HfSi5C6 [Pm, monoclinic] by GGA-PBE → formation energy from the elements -0.14 eV per atom
cubic barium metatitanate [Pm-3m, cubic], started as Pm-3m by SevenNet-0 (machine-learned potential) → formation energy from the elements -3.13 eV per atom; vs observed: BaTiO3 (P4mm): formation enthalpy = -1660 kJ/mol (298 K, Barin's thermochemical tables)
AlBNSb [P-6m2, hexagonal] by r²SCAN+D3(BJ)-ATM (remark: doubtful: it relaxed to a cell whose proportions differ from the given one's by over 8%) → formation energy from the elements 0.25 eV per atom
BaSrTi2O6 [P4/mmm] by AM05 (remark: doubtful: it includes the strain energy of another functional's geometry) → formation energy from the elements -3.24 eV per atom
Sb2OSe2 [P4/nmm, tetragonal] by PBE+D3(BJ) → formation energy from the elements -0.58 eV per atom
InAlO3 [Cm, monoclinic] by MACE-MPA-0 (machine-learned potential) → formation energy from the elements -2.30 eV per atom
Pb3Si3N8 [Pm, monoclinic] by optB88-vdW → formation energy from the elements -0.06 eV per atom
W7Ru [P-4m2, tetragonal] by GGA-PBEsol → formation energy from the elements 0.15 eV per atom
In2AlP3 [P-3m1, trigonal] by r²SCAN (remark: doubtful: it includes the strain energy of another functional's geometry) → formation energy from the elements -0.16 eV per atom
Ga5AlN5P [P3m1, trigonal] by DFT-LDA → formation energy from the elements -0.67 eV per atom
NbWTi2O8 [Pm, monoclinic] by DFT-LDA → formation energy from the elements -2.97 eV per atom
YSc3Al2N6 [P3m1, trigonal], P3m1 order with 8% unlike pairs by GGA-PBEsol (remark: doubtful: it includes the strain energy of another functional's geometry) → formation energy from the elements -1.68 eV per atom
TaTiSiGe [Pmm2] by r²SCAN → formation energy from the elements -0.33 eV per atom
Pb2Ge [Fm-3m] by DFT-LDA → formation energy from the elements 0.18 eV per atom
Ag2TaNbO6 [R3, rhombohedral] by r²SCAN+rVV10 (remark: doubtful: it includes the strain energy of another functional's geometry) → formation energy from the elements -2.22 eV per atom
TlLuTe2 [R-3m, rhombohedral] by GGA-PBE → formation energy from the elements -1.00 eV per atom
β-molybdenum(IV) telluride by DFT-LDA (remark: doubtful: it includes the strain energy of another functional's geometry) → formation energy from the elements -0.22 eV per atom; vs observed: formation enthalpy = -84 kJ/mol (powder, 298.15 K, quoted from O'Hare and Hope)
YV4Tl8 [I4/mmm] by GGA-PBE → formation energy from the elements 0.34 eV per atom
GaSc2AlN4 [P2/m, monoclinic] by GGA-PBE → formation energy from the elements -1.20 eV per atom
WMn [R-3m, rhombohedral] by PET-OMat-S (machine-learned potential) (remark: not the ground state) → formation energy from the elements 0.34 eV per atom
K2TaBiS6 [P4/mmm, tetragonal] by GGA-PBE (remark: doubtful: it includes the strain energy of another functional's geometry) → formation energy from the elements -0.56 eV per atom
Cu3In3Sb2 [Pmm2] by MACE-MPA-0 (machine-learned potential) → formation energy from the elements 0.09 eV per atom
WMoSe2Te2, 2D form by GGA-PBEsol → formation energy from the elements -0.34 eV per atom
wurtzite ZnO [P63mc] by GGA-PBE → formation energy from the elements -1.44 eV per atom; vs observed: formation enthalpy = -83.36 kcal/mol, or -1.807 eV/atom (hexagonal, 298 K)
TiNbS4 [P-4m2, tetragonal] by GGA-PBE → formation energy from the elements -0.78 eV per atom
TiCo6Ge3Si3 [P6mm, hexagonal] by GGA-PBEsol → formation energy from the elements -0.51 eV per atom
NaIn [C2/m, monoclinic] by MS2 (remark: doubtful: it includes the strain energy of another functional's geometry) → formation energy from the elements -0.07 eV per atom
Ta3Si5 [P4/mmm, tetragonal] by GGA-PBEsol → formation energy from the elements 0.00 eV per atom
Sn6Ge3Si [R3m, rhombohedral] by rSCAN (remark: doubtful: it includes the strain energy of another functional's geometry) → formation energy from the elements 0.12 eV per atom
SnGeSb4Te8 [C2/m, monoclinic] by DFT-LDA (remark: doubtful: it includes the strain energy of another functional's geometry) → formation energy from the elements -0.02 eV per atom
K4CrPtF12 [R-3m] by GGA-PBEsol (remark: doubtful: it includes the strain energy of another functional's geometry) → formation energy from the elements -2.45 eV per atom
SnIn2Se4 [I-4m2] by r²SCAN → formation energy from the elements -0.49 eV per atom